With DFT-PBEsol, we obtain for GaInSe2 [I4/mcm] an a-axis length of 7.906 Å, a unit-cell edge length c of 6.282 Å, a mass density of 5.795 g/cc, an average nearest-neighbour interatomic distance of 2.613 Å and a mean Se–neighbor distance (2 nearest neighbors) of 2.437 Å. Experiment gives GaInSe2 (I4/mcm) a = 8.051, c = 6.317 Å (X-ray diffraction).